crystal  space group  system  measured  theory  remark  magnetic moment per atom [μB/atom]
IrCo$_2$Al (010)  No. 71  8.2 Å film  -  PW91  -  0.82
Cr3Si  Fm-3m  (110) surface, 4.0 Å film  -  DFT (PBEsol)  doubtful  0.48
TiIn  P-6m2  (11-20) surface, 7.7 Å film  -  DFT (PBE)  -  0.25
VPt3  Pm-3m  (111) surface, 11.3 Å film  -  DFT (PBE)  -  0.24
Co4Cu3Ag  P-6m2  -  -  WC  -  0.79
TiNbO$_4$  No. 119  -  -  DFT (r2SCAN)  -  0.13
CaCo$_2$As$_2$  -  (101)-cut slab, about 7 Å thick (on the ordered crystal's own axes)  -  DFT (PBEsol)  -  0.00
RhPd2  -  (0001) film, about 14 Å thick ({111} on the underlying cubic axes), with Pt for the outermost Pd  -  DFT (PBE)  -  0.10
Fe (001)  No. 225  10.2 Å film  -  DFT (PBE)  -  1.82
ZrCrRu$_2$  No. 123  -  -  RPBE  -  0.57
CrTaN$_2$ (010)  No. 8  4.1 Å film  -  DFT (r2SCAN)  not the ground state  0.82
Mn$_3$Ge  No. 221  -  Mn3Ge (D0_22, I4/mmm): saturation moment per atom = 0.23 μB (298 K, composition Mn3.4Ge)  DFT (PBEsol)  -  1.25
H2CrO2  Cmc21  -  -  vdW-DF-cx  not the ground state  0.80
LaNi$_4$Pt  No. 65  -  -  optB88-vdW  -  0.16
Au$_3$In  -  (100)-cut slab, about 7 Å thick, with Co for the outermost Au  -  DFT (LDA)  -  0.86
L12 TiCo$_3$  -  -  -  DFT (PBEsol)  doubtful  0.69
NbFeZn$_2$ (110)  No. 123  5.8 Å film  -  DFT (PBE)  -  0.58
Ba$_2$TiMnSb$_4$ (100)  No. 119  11.1 Å film  -  DFT (r2SCAN)  doubtful  0.49
CoCu (11-20)  No. 187  8.6 Å film  -  DFT (PBEsol)  -  0.84
rutile MoO$_2$ (100)  No. 136  11.7 Å film  -  DFT (PBE)  -  0.65
CoAl (10-10)  No. 166  6.2 Å film  -  DFT (PBE)  -  0.35
awaruite (Ni$_3$Fe)  -  (111) face, 6.1 Å film  -  BLYP  -  1.28
Mn$_2$P (10-10)  No. 189  15.6 Å film  -  DFT (PBEsol)  -  1.22
CaIrO3  Cmcm  -  saturation moment per atom = 0.008 μB (polycrystal, 5 K, SQUID magnetometry)  LAK  -  0.20